When the (100) surface of GeN₂OSi (P2₁) (19.2 Å slab) is calculated with PBE+D3(BJ), the E_vac − E_CBM is 3.81 eV.

When the (11-20) surface of GaAlB2N4 (P3m1) (7.2 Å film) is calculated with DFT-PBE, the surface energy γ is 0.69 J/m^2.

When Mo₂Nb₂W₃ (C2/m) is calculated with DFT (LDA), the minimum interatomic distance is 2.703 Å.

We ran rev-vdW-DF2 on a nanosheet of Cl₂NiO₂Sn (Pmm2) (1-layer slab) and found that its highest spin magnetic moment among all atomic sites is 1.502 μB.

When the (101̄0) surface of Mo₂Ni₃P (P6₃/mmc) (12.2 Å slab) is calculated with PET-OMat-S (machine-learned potential), the surface energy γ is 2.34 J/m^2.

When GeN₄Si₂ (P2₁/m) is calculated with DFT-PBEsol (remark: doubtful: it includes the strain energy of another functional's geometry), the E_form is -0.82 eV/atom.

When the point defect Pb_{In} in AsGaInP (P3m1) (substituted fraction x = 1/9) is calculated with DFT-PBEsol (remark: doubtful), the energy of substitution is 1.31 eV.

We ran WC on the point defect v_{In}⁰ in InN₃Y₂ (Immm) (pure-element reservoirs, 30-atom supercell) (remark: doubtful: it includes the strain energy of another functional's geometry) and found that its energy of formation is 4.97 eV.

When the point defect v_{Se}⁰ in a sheet of Al₂SeTe (supercell of 36 atoms) is calculated with DFT-PBEsol, the thickness between the outermost atoms is 5.418 Å, the average outward displacement of the defect's nearest neighbors is -0.285 Å and the largest displacement of a host atom is 0.330 Å.

When the point defect Pt_{Se}⁰ (site 3 of 6) in PtSSe₃Sn (Pm) (supercell of 24 atoms) is calculated with rev-vdW-DF2, the largest displacement of a host atom is 0.315 Å.

When wolframite-type ScTaO4 (P2/c) is calculated with DFT-PBEsol, the mean interatomic distance between scandium and its 8 nearest neighbouring atoms is 2.385 Å.

We ran DFT (LDA) on the point defect Cu_{Au} in NiAs-type AuSn (x_Cu = 12.5%) and found that its lattice constant a is 4.276 Å, its cell length c is 5.430 Å, its doped-site bond distance d_avg, averaged over the 8 nearest neighbours is 2.720 Å and its volumetric strain based on volume per atom is -2.381 %.

We ran DFT (LDA) on the (101̄0) surface of hexagonal BiNa₃ (P6₃/mmc) (9.4 Å slab) and found that its calculated energy gap is 0.00 eV. Experimentally, BiNa3 (6-layer polytype, P63/mmc) has a band gap of 0.07 eV (film, 4 layers, 4.5 K, scanning tunnelling spectroscopy).

We ran rev-vdW-DF2 on O₄SiTi (Pmc2₁) (remark: doubtful) and found that its conduction-band effective mass is 2.46 m0.

We ran DFT (LDA) on the point defect v_{N}⁰ in AlN₂Nb (R3̄m) (supercell of 28 atoms) and found that its average outward displacement of the defect's nearest neighbors is 0.048 Å and its largest displacement of a host atom is 0.066 Å.

When AsIn₃P₂ (P4mm) is calculated with PET-OMat-S (machine-learned potential), the atomic volume is 23.0 A^3/atom.